DFT results

We ran SCAN0 on Al2B3N5 in R3m (at 10 GPa) and found that its theoretical Eg (direct) is 6.276 eV.

When NaLi2As in R3m is calculated with PBEsol, the Hill-averaged shear modulus GH is 16.99 GPa, the Young's modulus (Voigt–Reuss–Hill average) is 40.84 GPa, the elastic stiffness c11 is 77.28 GPa, the elastic stiffness c12 is 14.59 GPa and the elastic stiffness c13 is 2.19 GPa.

We ran PET-OMat-S (machine-learned potential) on wurtzite ZnS in P63mc and found that its average volume per atom is 20.2 Å³/atom. When it is measured, the volume is 19.81 Å³/atom (diffraction).

We ran r²SCAN on Ca2Zn3S4Se in I-4m2 (remark: without LO-TO splitting) and found that its highest phonon wavenumber at q = 0 (without LO–TO splitting) is 354 cm-1.

When zinc orthovanadate in P-1 (at 5 GPa) is calculated with PBEsol, the lowest ω_opt(Γ) (< 0 if imaginary) is 34.19 cm-1.

When HfGeO4 in I41/a is calculated with DD-r2SCANH+SOC, the theoretical Eg (direct) is 7.380 eV.

When Cu6MgAl in P-6m2 is calculated with PET-OMAD-S (machine-learned potential), the lowest ω_opt(Γ) (< 0 if imaginary) is 103.6 cm-1.

When ZnIr2Sn2 in P-3m1 is calculated with r²SCAN, the lowest ω_opt(Γ) (< 0 if imaginary) is 71.93 cm-1.

When orthorhombic copper monotelluride is calculated with rVV10 (remark: doubtful), the density of states within about 0.2 eV of the Fermi energy is 0.400 states/eV per atom.

When ScAg4Al in F-43m is calculated with HSE06, the bulk modulus is 93 GPa.

We ran LDA on Ag3Al5 in Amm2 and found that its density of states within about 0.2 eV of the Fermi energy is 0.338 states/eV per atom.

We ran PBEsol on V5Si in Cmmm (remark: without LO-TO splitting) and found that its highest phonon wavenumber at q = 0 (without LO–TO splitting) is 393 cm-1.